DFT results

Q: What does LDA (VWN) give for tetragonal CoPt2Ni3Si6 [P4mm, tetragonal] (biaxially strained by -0.5% in the (001) plane)?
A: The electronic density of states near the Fermi level (within about 0.4 eV) is 0.286 states/eV per atom.

Task: estimate the DFT-LDA result for tetragonal PbTiO3 (biaxially strained by +0.8% in the (110) plane).
Answer: average volume per atom 12.3 Å^3/atom
Experimentally, unstrained PbTiO3 (P4mm) has a volume of 12.67 Å³/atom (158 K, diffraction).

Task: estimate the MACE-MPA-0 (machine-learned potential) result for rhombohedral Li3Fe3PdO8 [R-3m, rhombohedral] (biaxially strained by -0.8% in the (0001) plane).
Answer: elastic strain energy 1.255 meV/atom and mean in-plane stress σ∥ (positive = tensile) -2.403 GPa

Task: estimate the DFT (PBEsol) result for beta′-AuZn.
Answer: bulk modulus B0 147 GPa
As measured, it has a bulk modulus of 122 GPa (neutron scattering in a pressure cell).